DFT results

[GFN1-xTB (tight binding)] Ga₃AlN₄ [Pm]: Debye temperature from elastic constants = 468.1 K
[PBEsol] rock-salt SrS: volume per atom = 26.6 A^3/atom [experiment: volume = 27.14 Å³/atom (diffraction)]
[SCAN] Sn₂Ge₂SSe₃ [R3̄m], +2.4% equibiaxial strain in (0001): volume per atom = 24.5 A^3/atom
[PBEsol] costibite CoSbS [Pmn21], -1% biaxial strain in the (100) plane: volume per atom = 16.2 A^3/atom [experiment: unstrained CoSbS (Pmn21): volume = 17.15 Å³/atom (diffraction)]
[PBE] TiSn₂Si₃O₁₂ [P2], +1% equibiaxial strain in (100): theoretical band-gap energy = 3.45 eV
[PBEsol] Cd₂Hg₂S₃Te [P3m1]: volume per atom = 27.2 A^3/atom
[PET-OMat-S (machine-learned potential)] Dy2IrNi [Fm-3m], +0.5% uniaxial strain along [001]: strain-induced change in total energy = 0.168 meV atom⁻¹, uniaxial normal stress (compression negative) = 0.542 GPa
[r2SCAN] Y₃InN₄ [I4/mmm]: compression modulus = 168 GPa
[vdW-DF-cx] RhAl₅ [Amm2], +3% strain applied along the [010] axis: DOS near EF (about ±0.2 eV) = 0.396 states/eV per atom
[PET-OMat-S (machine-learned potential)] Ni₂MnHg [Fm3̄m]: enthalpy of formation = 0.11 eV/atom
[MACE-MPA-0 (machine-learned potential)] CrMn₂Te₃ [C2/m]: VRH shear modulus G = 21.29 GPa, Hill Young's modulus EH = 54.67 GPa
[PET-MAD-S 1.6 (machine-learned potential)] SnGe₅N₈ [F4̄3m]: volume per atom = 10.4 A^3/atom